Computed values

Crystal; Space group; Case; Functional; Remark; Result; experiment
rhombohedral Cd3Zn2SeTe4; R3m; -; SCAN+rVV10; doubtful: it includes the strain energy of another functional's geometry; ΔH_f -0.46 eV atom⁻¹; -
TaCoCuAl; P4mm; Ir substituting for Co, 1 in 8; r²SCAN; -; "lattice constant a 2.827 Å; c-axis length 6.645 Å; avg. dopant–NN distance (13 neighbors) 2.700 Å; lattice volume change on a per-atom basis 1.210 %"; -
ZrTiGe; I4/mmm; W substituting for Ti, 1 in 10; HSE; -; substitution energy 0.12 eV; -
tetragonal In5NP4; I-4; neutral In monovacancy (next to 1 N), 30-atom host supercell; GGA-PBEsol; -; "theoretical largest energy gap near the Fermi level 0.254 eV; theoretical energy of the lowest unoccupied state relative to the highest occupied state 0.000 eV"; -
monoclinic Co14AgRh; Cm; -; r²SCAN; -; "density of electronic states g(E) within roughly 0.4 eV on either side of the Fermi level 0.794 states/eV per atom; spin polarisation of the electronic states near the Fermi level -67.14 %; maximum local spin moment 1.962 μB; energy relative to the composition-weighted average of Co7Rh and Co7Ag in their Imm2 forms 3.788 meV per atom"; -
orthorhombic La4GeTe3; Cmmm; Se incorporated on the Te sublattice (site 2 of 2), 1/12 substitution; SG4; -; density of electronic states g(E) within roughly 0.4 eV on either side of the Fermi level 0.472 states/eV per atom; -
trigonal In6N3PAs2; P3m1; Mg incorporated on the In sublattice (site 1 of 6), 1/18 substitution; r²SCAN; -; substitution energy -0.57 eV; -
Li2ZnSiS2Te2; C2; -; GGA-PBEsol; -; "m_h* (harmonic average over directions) 1.125 m₀; modulus of rigidity (Hill average) 16.66 GPa; Young's modulus (Voigt–Reuss–Hill average) 43.84 GPa; maximum zone-centre vibrational frequency of the computational cell 503.3 cm^-1; Poisson's ratio from the Hill-averaged bulk and shear moduli 0.316; polycrystalline longitudinal elastic wave velocity v_l 3.994 km/s"; -
ZnIn6SiN8; P-42m; Al substituting for Si, 1 in 4; r²SCAN+rVV10; doubtful; total magnetic moment per cell 1 μB; -
tetragonal gallium phosphide; P4_2/mnm; -; HSE; -; ΔH_f -0.42 eV atom⁻¹; GaP (sphalerite, F-43m): formation enthalpy -24.4 kcal/mol (298 K, dissociation pressure)
cubic Cr2Ru; Fd-3m; neutral He interstitial, 24-atom simulation cell, Ru-rich chemical potentials; r²SCAN; -; energy of formation 5.19 eV; -
cubic ScTaFe4; F-43m; neutral C interstitial, 24-atom host supercell; PBEsol+DMFT; -; "largest local d moment surviving at long times in the paramagnet 1.104 μB; instantaneous d-shell moment (maximum over sites) 2.084 μB"; -
FeSi-type ruthenium monosilicide; P2_13; Br incorporated on the Ru sublattice, 1/16 substitution; HSE; -; "theoretical largest energy gap near the Fermi level 0.352 eV; theoretical energy of the lowest unoccupied state relative to the highest occupied state 0.000 eV"; undoped RuSi (P213): band gap 0.31 eV (activated resistivity)
rhombohedral RbAlC2O6; R-3; neutral Rb monovacancy, relative to the pure elements, supercell of 40 atoms; r²SCAN; -; energy of formation 5.68 eV; -
trigonal SnPt3S4Se4; P-3m1; -; rVV10; -; "elastic constant C13 27.83 GPa; elastic constant C33 36.89 GPa; elastic constant C44 16.83 GPa; Poisson's ratio from the Hill-averaged bulk and shear moduli 0.262"; -
cubic Sr6ZrO8; Fm-3m; S incorporated on the O sublattice (6-fold site), 3.12% S-doped; HSE; -; "lattice constant a 10.23 Å; avg. dopant–NN distance (6 neighbors) 2.715 Å; lattice volume change on a per-atom basis 2.299 %"; -